DFT results

When wurtzite AlSb in P6<sub>3</sub>mc (biaxially strained by -0.5% in the (11-20) plane) is calculated with r2SCAN+D4, the computed E<sub>gap</sub> is 1.32 eV. As measured, unstrained AlSb (F-43m) has a band gap of 1.62 eV (300 K).

We ran LDA (VWN) on Ti<sub>2</sub>MnFe in P4/mmm (biaxially strained by +2.25% in the (001) plane) and found that its computed E<sub>gap</sub> is 0.00 eV.

When NiCuAl<sub>4</sub> in P4/mmm is calculated with vdW-DF-cx, the computed E<sub>gap</sub> is 0.00 eV.

We ran LDA on AgIn<sub>4</sub> in Ccce and found that its computed E<sub>gap</sub> is 0.00 eV.

We ran PW91 on B2 NiAl in Pm-3m (-2% uniaxial strain along [111]) and found that its computed E<sub>gap</sub> is 0.00 eV. In the lab, unstrained NiAl (CsCl structure, Pm-3m) shows a band gap of 0 eV (metallic, no gap).

When lonsdaleite (C) in P6<sub>3</sub>/mmc is calculated with GGA-PBE, the computed E<sub>gap</sub> is 3.92 eV. Experimentally, C (diamond II, Fd-3m) has a band gap of 5.47 eV.

When SrTiO<sub>3</sub> in Amm2 (-3% [001] uniaxial strain) is calculated with B3LYP, the computed E<sub>gap</sub> is 3.58 eV. Experimentally, unstrained SrTiO3 (perovskite) has a band gap of 3.2 eV (approximate value).

When alpha-GaN (biaxially strained by +1.5% in the (0001) plane) is calculated with GW (G0W0 from PBE), the computed E<sub>gap</sub> is 2.31 eV. When unstrained GaN (2H, P63mc) is measured, the band gap is 3.4 eV.

We ran LDA on MoSSe in P-6m2 (biaxially strained by +1% in the (0001) plane) and found that its computed E<sub>gap</sub> is 0.47 eV. As measured, MoSSe (P3m1) has a band gap of 1.96 eV (film, 1 layer, 13 K, scanning tunnelling spectroscopy).

When Sr<sub>2</sub>SnS<sub>4</sub> in Ama2 (-1% [100] uniaxial strain) is calculated with HSE06@PBE, the computed E<sub>gap</sub> is 3.56 eV.

We ran r²SCAN on AuCu<sub>7</sub>O<sub>4</sub> in P2/m and found that its computed E<sub>gap</sub> is 0.62 eV.

We ran PBE0 on SbGaS<sub>2</sub>Te in Imm2 (at 1 gigapascals) and found that its computed E<sub>gap</sub> is 0.98 eV.

When a sheet of Al₃TeSeS is calculated with HSE06@PBE, the computed E<sub>gap</sub> is 2.54 eV.

We ran HSE06@PBE on CaBiS<sub>2</sub>F in P4/nmm and found that its computed E<sub>gap</sub> is 1.16 eV.

We ran HSE06@PBE on paraelectric SbSI (+2.4% [010] uniaxial strain) and found that its computed E<sub>gap</sub> is 2.21 eV. In the lab, unstrained SbSI (paraelectric orthorhombic Pnma) shows a band gap of 1.89 eV (single crystal, 300 K, optical absorption spectroscopy).

We ran r2SCAN+rVV10 on Pb2BiNbO6 in Pmm2 and found that its computed E<sub>gap</sub> is 1.59 eV.

When ordered Sn<sub>0.75</sub>Si<sub>0.25</sub> in P3m1 (biaxially strained by -3% in the (0001) plane) is calculated with SCAN, the computed E<sub>gap</sub> is 0.00 eV.

When marcasite FeS<sub>2</sub> in Pnnm (-1.6% [001] uniaxial strain) is calculated with PBE0, the computed E<sub>gap</sub> is 2.70 eV.

When In<sub>2</sub>GaAlO<sub>6</sub> in R3 (biaxially strained by +2% in the (0001) plane) is calculated with HSE06@PBE, the computed E<sub>gap</sub> is 3.53 eV.

We ran GGA-PBE on InAl5As6 in P31m and found that its computed E<sub>gap</sub> is 1.34 eV.

We ran GGA-PBE on PbSi3CGe3 in R3m (at 1.5 GPa) and found that its computed E<sub>gap</sub> is 0.00 eV.

We ran HSE06@PBE on PbZrO<sub>3</sub> in P4mm (biaxially strained by +0.75% in the (001) plane) and found that its computed E<sub>gap</sub> is 3.16 eV.

We ran GFN1-xTB (tight binding) on wurtzite BP in P63mc (-0.5% biaxial strain in the (0001) plane) and found that its computed E<sub>gap</sub> is 2.54 eV. Experiment gives unstrained BP (adamantine, F-43m) a band gap of 2.0 eV (300 K).

When Ga4Sb3As in P-43m (on the lattice of Ga4Sb3P) is calculated with r²SCAN, the computed E<sub>gap</sub> is 0.15 eV. In experiments on unstrained GaAs0.25Sb0.75 (alloy, F-43m), the band gap is 0.68 eV (polycrystal, 300 K, optical).

When monoclinic As<sub>2</sub>Te<sub>3</sub> is calculated with HSE, the computed E<sub>gap</sub> is 0.71 eV. In the lab, it shows a band gap of 1.0 eV (monoclinic, 0 K).

We ran r²SCAN on TiBr2 in Fm-3m and found that its computed E<sub>gap</sub> is 1.77 eV.

We ran GW (G0W0 from PBE) on rock-salt MgO (biaxially strained by +1.2% in the (111) plane) and found that its computed E<sub>gap</sub> is 6.58 eV. As measured, unstrained MgO (rock salt, Fm-3m) has a band gap of 7.83 eV.

We ran GW (G0W0 from PBE) on BN in P-6m2 and found that its computed E<sub>gap</sub> is 5.82 eV. Experimentally, it has an optical gap of 6.04 eV (deep-UV cryogenic micro-photoluminescence of the exciton).

When HfRuTi<sub>2</sub>O<sub>8</sub> in P422 is calculated with HSE (remark: doubtful: the step to a band edge, which was taken from another method's bands, may not hold here), the computed E<sub>gap</sub> is 1.79 eV.

When VSiC2 in P63mc is calculated with AM05, the computed E<sub>gap</sub> is 0.00 eV.

When PbSrZr<sub>2</sub>O<sub>6</sub> in Amm2 (using the BaSrZr<sub>2</sub>O<sub>6</sub> cell parameters) is calculated with GGA-PBEsol, the computed E<sub>gap</sub> is 3.44 eV.

When Ga<sub>3</sub>V<sub>3</sub>N<sub>8</sub> in P-6 is calculated with r2SCAN+rVV10, the computed E<sub>gap</sub> is 0.20 eV.